With r2SCAN+rVV10, we obtain for HI adsorbed on bare NiAl(110) (coverage 1.08 per nm², intact) (remark: at best metastable, as a reacted form is lower in r2SCAN+rVV10) an energy cost of deforming the surface to its adsorbed geometry of 0.01 eV, an adsorbate distortion energy of 0.15 eV, an interaction energy between the distorted adsorbate and distorted surface of -0.53 eV, a nonlocal vdW term of the adsorption energy of -0.16 eV, a ZPE change on adsorption of -0.04 eV and a highest harmonic vibrational frequency of the adsorbate of 1234 cm^-1.
With r²SCAN, we obtain for L12 TiPd3 (Pm-3m, no. 221) an a-axis lattice constant of 3.893 Å. In experiments on it, a = 3.82 Å (diffraction).
With r²SCAN, we obtain for the C interstitial in Cu (Fm-3m, no. 225) (most stable position, C coordination: 6 Cu) a q_Bader(C) of -0.90 e and a carbon atomic volume V from Bader partitioning of 8.1 Å3.
Calculations on the band of the C-C stretch of CH bonded to two C and Ru (mixed with the bend of CH bonded to two C and Ru; the highest in wavenumber of 4 such; 2 modes per cell) at the reacting site after the step aniline → NHPh* + H* (aniline dissociates at a bond to H) on bare (0001)-oriented Ru (cell area 1.0 nm²) with r2SCAN+rVV10 (remark: such values missed their lab check in r2SCAN+rVV10; the product may have lower forms) yield a harmonic frequency ω of the band's lowest-frequency mode of 1436 cm^-1 and an ω_harm (highest mode of the band) of 1464 cm^-1.